Computed values

r²SCAN+rVV10 predicts that Ta2VC3 (space group P-6, hexagonal) has a formation energy per atom of -0.12 eV per atom.

PBEsol predicts that BaPbZrNbO6 (space group Pmm2) has a formation energy per atom of -2.75 eV per atom.

LDA predicts that ZrTaN2 (space group P-6, hexagonal) (remark: doubtful: it includes the strain energy of another functional's geometry) has a formation energy per atom of -1.93 eV per atom.

LAK predicts that Hf3ScN4 (space group Pm-3m, cubic) (remark: doubtful: it includes the strain energy of another functional's geometry) has a formation energy per atom of -1.92 eV per atom.

SevenNet-l3i5 (machine-learned potential) gives CsTlF3 (space group Fm-3m, cubic) a formation energy per atom of -2.31 eV per atom.

rVV10 gives ZrTe2 (space group P6_3/mmc, hexagonal) a formation energy per atom of -0.73 eV per atom. As measured, ZrTe2 (P-3m1) has a formation enthalpy of -294.1 kJ/mol (powder, 298.15 K, fluorine combustion calorimetry).

PBE gives LaVO2S (space group P4/mmm, tetragonal) a formation energy per atom of -2.16 eV per atom.

PBE predicts that MoSSe (space group P-6m2, hexagonal) (remark: doubtful: it includes the strain energy of another functional's geometry) has a formation energy per atom of -0.78 eV per atom.

PBE gives ordered Cs0.5Rb0.5I4 (space group Pc, monoclinic) a formation energy per atom of -0.82 eV per atom.

MACE-MPA-0 (machine-learned potential) predicts that Sn2Zn3SSe4 (space group Cm) has a formation energy per atom of -0.41 eV per atom.

r2SCAN predicts that NbMoCr2N2 (space group P4mm) (remark: doubtful: it includes the strain energy of another functional's geometry) has a formation energy per atom of -0.54 eV per atom.

PET-OMat-S (machine-learned potential) gives LaAlGe (space group I4_1md, tetragonal) a formation energy per atom of -0.71 eV per atom.